Computed values

PBEsol predicts that Ba3ZrNb2O9 in P-3m1 has a cell parameter a of 5.810 Å and a c-axis length of 7.112 Å. PBEsol predicts that Co₃SeSi₂S in R3m has a cell parameter a of 5.029 Å and a c-axis length of 12.24 Å. PBE+D3(BJ) gives Al₄Se₃S in P3m1 a cell parameter a of 3.684 Å and a c-axis length of 16.12 Å. Experiment gives CoB (Pnma) a = 5.247, b = 3.045, c = 3.954 Å (Guinier powder XRD, on the paper's own axes) and a density of 7.25 g/cm³ (single crystal, 291 K, specific gravity). PBE predicts that CoB in Pnma has a cell parameter a of 5.159 Å, a b-axis lattice constant of 3.061 Å, a c-axis length of 3.917 Å, a ρ_calc of 7.487 g/cc, an average distance from each atom to its closest neighbor of 1.961 Å and a closest atom–atom distance of 1.842 Å. Experiment gives Ca3GeN (Pm-3m) a = 4.757 Å (powder X-ray diffraction). r2SCAN predicts that antiperovskite Ca₃GeN has a cell parameter a of 4.791 Å, a ρ_calc of 3.123 g/cc, an average distance from each atom to its closest neighbor of 2.594 Å and an average nearest-neighbor distance around Ge (CN = 12) of 3.388 Å. As measured, PbSO3 (P21/m) has a = 4.542, b = 5.333, c = 6.413 Å (single crystal, X-ray diffraction, on the paper's own axes) and a density of 6.456 g/cm³ (scotlandite, calculated from X-ray cell). r2SCAN gives PbSO₃ in P2₁/m a cell parameter a of 4.514 Å, a b-axis lattice constant of 5.345 Å, a c-axis length of 6.350 Å, a ρ_calc of 6.474 g/cc, an average distance from each atom to its closest neighbor of 1.743 Å and a ∠(a, c) of the conventional cell of 105.9 °. Experimentally, CsICl2 (R-3m) has a = 6.326, c = 12.212 Å (diffraction) and a density of 3.86 g/cm³. r2SCAN predicts that CsICl₂ in R3̄m has a cell parameter a of 6.341 Å, a c-axis length of 12.44 Å, a ρ_calc of 3.802 g/cc, an average distance from each atom to its closest neighbor of 2.833 Å and a closest atom–atom distance of 2.556 Å. r2SCAN gives Sc₄AlN₅ in C2/m a cell parameter a of 10.37 Å, a b-axis lattice constant of 3.130 Å and a c-axis length of 7.670 Å.